Computed values

Within DFT-PBEsol, CrV3Nb2W2C6 (Pm, no. 6) is found to have a N(E) within ~0.4 eV of EF of 0.509 states/eV per atom and an excess enthalpy over a mechanical mixture of R3m WNbV2C3 and R3m WNbCr2C3 of -28.18 meV per atom.
Within r²SCAN+SOC, Sb(Si) in Al3CuLa3Si2 (P31m, no. 157) (substituted fraction x = 1/6) is found to have a N(E) within ~0.4 eV of EF of 0.412 states/eV per atom.
Within DFT-r2SCAN, Hf(Sr) (16-fold site) in Ag11Sr3 (C2/m, no. 12) (substituted fraction x = 1/6) (remark: doubtful: it includes the strain energy of another functional's geometry) is found to have an energy of substitution of 2.3 eV.
VMoS3Se (Pm, no. 6) was studied in r²SCAN+D3(BJ)-ATM, where its average volume per atom equals 18 Å3/atom.
Within DFT-r2SCAN, the AuCo2Hf2 (100) surface (P4/mbm, no. 127) (thickness t = 6.9 Å) is found to have a surface formation energy of 2.1 J/m2.
Measurements on Lu2O2S (P-3m1) find an optical gap of 4.48 eV (at an unstated temperature, by diffuse reflectance, on a powder). Within DFT-PBEsol, O(i)^{0} in Lu2O2S (P-3m1, no. 164) (simulation box of 30 atoms) is found to have a calculated largest gap near EF of 2.486 eV and a calculated HOMO-LUMO gap of 2.486 eV.
A neutral Sn vacancy (site 7 of 7) in Sn7Si5 (Pm) (24-atom cell, Si-rich) was studied in DFT (LDA) (remark: doubtful: it includes the strain energy of another functional's geometry), where its formation energy equals 3.0 eV.
Sc3Rh4Zn (R-3m) was studied in DFT-r2SCAN, where its a-axis lattice constant equals 4.458 angstrom and its unit-cell parameter c equals 21.79 angstrom.
Hg substituting for Tl in Y3Tl (R-3m) (under +0.75% of biaxial strain in the (111) plane, 1 in 9) was studied in DFT (LDA) (remark: doubtful: it includes the strain energy of another functional's geometry), where its energy of substitution equals 0.1 eV.
V(Pd)^{0} (12-fold site) in Pd3CaGe2 (P6_3/mmc, no. 194) (36-atom cell, μi = μi(pure element)) was studied in DFT-r2SCAN, where its formation energy equals 1.2 eV.
Within MACE-MPA-0 (machine-learned potential), P(O) (next to 3 Nb) in R-Nb2O5 (substituted fraction x = 1/30) is found to have an energy of substitution of 6.3 eV.
BiTeSe4 (P-1, no. 2) was studied in rVV10 (remark: without LO-TO splitting), where its highest optical phonon frequency at Γ equals 189 cm⁻¹.
the Ga2InSb3 (010) surface (Cmc2_1, no. 36) (thickness t = 11.4 Å) was studied in HISS, where its ionization energy equals 5.0 eV.
Within r²SCAN+rVV10, As substituting for Se in Ag2CdSiS3Se (Cm) (1 in 4) is found to have a calculated largest gap near EF of 0.491 eV and a calculated HOMO-LUMO gap of 0.335 eV.
V(Al)^{0} (site 4 of 5) in Al5InN5As (P3m1, no. 156) (36-atom cell, μi = μi(pure element)) was studied in DFT-HSE06 (remark: doubtful: it includes the strain energy of another functional's geometry), where its formation energy equals 3.7 eV.
Within DFT-r2SCAN, the (110) surface of Nb2MoZn (P4/mmm) (6.9 Å film) is found to have a mean nearest-neighbour distance of 2.707 angstrom, a slab thickness between the outermost nuclei of 4.845 angstrom and a minimum nearest-neighbour distance of 2.646 angstrom.
Within DFT (LDA), V(Si)^{0} (site 3 of 7) in Si7Ge4Sn3 (Cm, no. 8) (42-atom cell, μi = μi(pure element)) (remark: doubtful: it includes the strain energy of another functional's geometry) is found to have a formation energy of 1.6 eV.
Within SevenNet-0 (machine-learned potential), Pd2Ge3 (Pnma, no. 62) (remark: doubtful: it relaxed to a cell whose proportions differ from the given one's by over 8%) is found to have an isotropic shear modulus μ (Hill approximation) of 19.90 GPa, a Hill-averaged Young's modulus of 55.80 GPa and a Hill-averaged Poisson ratio of 0.402.
YSc2Hf3C6 (C2/m) was studied in DFT-r2SCAN, where its E_f equals -0.7 eV per atom.
Within DFT-r2SCAN, Zr(Al) (13-fold site) in Al2Fe3Si3 (P-1, no. 2) (substituted fraction x = 1/8) (remark: doubtful) is found to have an a-axis lattice constant of 4.651 angstrom, a lattice parameter b of 6.353 angstrom, a unit-cell parameter c of 7.405 angstrom, a mean distance between the dopant and its 13 nearest neighbours of 2.757 angstrom and a ΔV/V (per-atom volumes) of 3.255 %.
the Mn3Si (001) surface (Pmmn, no. 59) (thickness t = 12.7 Å) was studied in PBEsol+DMFT, where its largest local d moment surviving at long times in the paramagnet equals 2.575 μ_B and its max. instantaneous d moment equals 3.008 μ_B.
Cd(Ag) (next to 6 Ag and 6 Co) in CuAg2Co5 (P3m1, no. 156) (25% Cd-doped) was studied in TM, where its N(E) within ~0.4 eV of EF equals 0.774 states/eV per atom, its spin polarization near the Fermi level equals -59.32 %, its net μ_spin per cell equals 17.05 μ_B and its largest local spin magnetic moment μ_spin equals 1.818 μ_B.
Within DFT (LDA), Ge(Ir)^{0} (site 1 of 3) in ZnIr4La2Ge3 (P-4m2, no. 115) (30-atom cell, μi = μi(pure element)) (remark: doubtful: it includes the strain energy of another functional's geometry) is found to have a formation energy of 1.3 eV.
Within DFT-r2SCAN, Sb substituting for Bi (next to 4 Bi and 4 La) in LaGaBi2 (P6/mmm) (1 in 24) is found to have an a-axis lattice constant of 13.68 angstrom, a unit-cell parameter c of 4.388 angstrom, a mean distance between the dopant and its 8 nearest neighbours of 3.331 angstrom and a ΔV/V (per-atom volumes) of -0.292 %.